Calculated properties

When a neutral arsenic-on-phosphorus antisite (As_{P}) in hexagonal Sr3Ba3As4P2 [P-62m, #189] (36-atom supercell, elemental reference states) is calculated with SCAN+rVV10 (remark: doubtful: it includes the strain energy of another functional's geometry), the energy of formation is -0.09 eV.
When the (11-20) surface of Mo4C3 [R3m] (4.5 Å film) is calculated with HSE12 (remark: doubtful: it includes the strain energy of another functional's geometry), the surface energy σ is 2.73 J/m2.
When rhenium replacing niobium (Re_{Nb}) in AlB2-type NbB2 [P6/mmm, #191] (1 of 8 replaced) is calculated with MS0, the electronic DOS in a window of about ±0.4 eV centered on the Fermi energy is 0.334 states/eV per atom.
We ran hybrid DFT (HSE06) on a film, in (10-10) orientation, of LaLi3As2 (~11 Å thick, outermost Li replaced by Na) and found that its electron affinity (EA) is 2.65 eV.
When aluminum replacing silicon (Al_{Si}) in tetragonal ordered PtCoSi0.5Ge0.5 [P4mm, #99] (1 of 4 replaced) is calculated with DFT (r2SCAN), the unit-cell parameter a is 3.594 Å, the unit cell dimension c is 6.182 Å, the average of the 9 shortest interatomic distances from the doping site is 2.510 Å and the per-atom volume change ΔV/V0 is 1.029 %.
When a 2D slab of monoclinic CrClBr2 [C2/m, #12] (1 layer thick) is calculated with hybrid DFT (HSE06), the ionization energy is 7.70 eV.
When orthorhombic Ga4AuAgLa2 [Amm2, #38] is calculated with vdW-DF2, the formation energy per atom is -0.53 eV/atom.
When Ag8Cu [R-3] is calculated with DFT-PBEsol, the formation energy per atom is 0.04 eV/atom.
We ran DFT (LDA) on tetragonal Sc5SbTe4 [I4/m, #87] and found that its electronic DOS in a window of about ±0.2 eV centered on the Fermi energy is 0.700 states/eV per atom.
We ran hybrid DFT (HSE06) on a neutral vacant sodium site (Va_{Na}) in tetragonal ordered Cs0.5Na0.5MgSb [P4mm, #99] (24-atom supercell, elemental reference states) (remark: doubtful: it includes the strain energy of another functional's geometry) and found that its energy of formation is 1.54 eV.
When trigonal LuLaO3 [P3m1, #156] is calculated with DFT-PBEsol, the theoretical VBM–CBM gap is 4.02 eV. As measured, LuLaO3 (Pnma) has an optical gap of 5.6 eV (at an unstated temperature, on a single crystal).
We ran SevenNet-l3i5 (machine-learned potential) on oxygen replacing nitrogen (O_{N}) in monoclinic ZrHf2CN2 [C2/m, #12] (1 of 10 replaced) and found that its substitution energy E_sub is -1.31 eV.
When tantalum replacing niobium (Ta_{Nb}) in D022 Pd3Nb [I4/mmm, #139] (1 of 9 replaced) is calculated with vdW-DF2 (remark: doubtful: it includes the strain energy of another functional's geometry), the substitution energy E_sub is -0.07 eV.
When tetragonal Ru2VMg [P4/mmm, #123] is calculated with DFT (r2SCAN), the electronic DOS in a window of about ±0.2 eV centered on the Fermi energy is 0.647 states/eV per atom and the avg. Fermi velocity vF is 3.999 10⁵ m/s.
We ran DFT-PBEsol on cubic AmP [Fm-3m, #225] and found that its electronic DOS in a window of about ±0.4 eV centered on the Fermi energy is 2.062 states/eV per atom, its spin polarization near the Fermi level is 96.19 %, its polycrystalline shear modulus in the Voigt-Reuss-Hill approximation is 52.43 GPa, its polycrystalline Young's modulus (Hill) is 130.2 GPa, its elastic tensor component C11 is 221.9 GPa and its elastic tensor component C12 is 14.84 GPa.
We ran DFT (LDA) on trigonal Zn7AlCd4S12 [P3m1, #156] (far configuration) (remark: doubtful: it includes the strain energy of another functional's geometry) and found that its pair binding energy (negative = bound) is -0.048 eV.
We ran revTPSS on tungsten replacing niobium (W_{Nb}) in monoclinic Al5Nb [C2/c, #15] (1 of 6 replaced) (remark: doubtful: the average over energy may be far from the value at the Fermi level itself, and can even change the other way) and found that its electronic DOS in a window of about ±0.4 eV centered on the Fermi energy is 0.260 states/eV per atom.
When the (100) surface of SmZn2Al2 [I4/mmm] (8.3 Å film) is calculated with DFT-PBEsol (remark: not the ground state), the electronic DOS in a window of about ±0.2 eV centered on the Fermi energy is 2.429 states/eV per atom, the spin polarization near the Fermi level is 78.75 % and the maximum site-projected spin moment is 5.700 μ_B.
We ran DFT-PBEsol on PtNiCu3 [Imm2] and found that its electronic DOS in a window of about ±0.2 eV centered on the Fermi energy is 0.699 states/eV per atom.
When monoclinic SnFeLaSrO6 [Pc, #7] is calculated with DFT (r2SCAN) (remark: not the ground state), the maximum site-projected spin moment is 4.056 μ_B.
We ran DFT-PBEsol on fluorine replacing boron (F_{B}) (site 2 of 6) in monoclinic Na3B20 [P2/m, #10] (1 of 40 replaced) and found that its electronic DOS in a window of about ±0.4 eV centered on the Fermi energy is 0.088 states/eV per atom.
We ran MS2 on cubic BiZnCu [F-43m, #216] and found that its formation energy per atom is 0.10 eV/atom.
When orthorhombic Ba4AsBr5 [Immm, #71] is calculated with DFT-PBEsol, the minimum optical phonon frequency ω_min at the Γ point (imaginary modes negative) is 24.52 cm⁻¹.
We ran HSE12 on the (0001) facet of hexagonal Sn2V [P6222, #180] (slab thickness = 4.9 Å) and found that its spin polarization near the Fermi level is -7.46 % and its maximum site-projected spin moment is 3.084 μ_B.
We ran hybrid DFT (HSE06) on the (100) facet of tetragonal SrTe3 [P-421m, #113] (slab thickness = 3.9 Å) (remark: doubtful: it includes the strain energy of another functional's geometry) and found that its surface energy σ is 0.27 J/m2.
When cubic IrBaCsH6 [F-43m, #216] is calculated with DFT (LDA), the theoretical largest eigenvalue gap in the neighborhood of the Fermi level is 2.684 eV and the theoretical highest occupied to lowest unoccupied eigenvalue gap is 2.684 eV.
When delafossite InAgO2 is calculated with SCAN0, the theoretical largest eigenvalue gap in the neighborhood of the Fermi level is 2.594 eV and the theoretical highest occupied to lowest unoccupied eigenvalue gap is 2.594 eV. Experimentally, it has a band gap of 1.92 eV (α, delafossite).
When a neutral vacant sulfur site (Va_{S}) (site 1 of 10) in trigonal NbSn3TiS10 [P3m1, #156] (45-atom host supercell) is calculated with rVV10, the electronic DOS in a window of about ±0.4 eV centered on the Fermi energy is 0.277 states/eV per atom.
We ran DFT-PBEsol on monoclinic Sb4As2Se2S [C2/m, #12] (remark: doubtful: the cell and its end members may not have kept one structure) and found that its mixing enthalpy with respect to C2/m Sb4As2Se3 and C2/m Sb4As2S3 is -0.528 meV atom⁻¹.
We ran r²SCAN+rVV10 on the (11-20) facet of rhombohedral LaBaTe2 [R-3m, #166] (slab thickness = 4.6 Å) and found that its electron work function is 2.41 eV.
We ran DFT (LDA) on Hf substituting for Al (site 2 of 2) in SrAl4O7 [C2/c] (1 in 8) (remark: doubtful: it includes the strain energy of another functional's geometry) and found that its substitution energy E_sub is 1.81 eV.
We ran mBEEF on the (110) facet of tetragonal CuZr2Hf [P4/mmm, #123] (slab thickness = 11.1 Å) (remark: doubtful: it includes the strain energy of another functional's geometry) and found that its surface energy σ is 1.68 J/m2.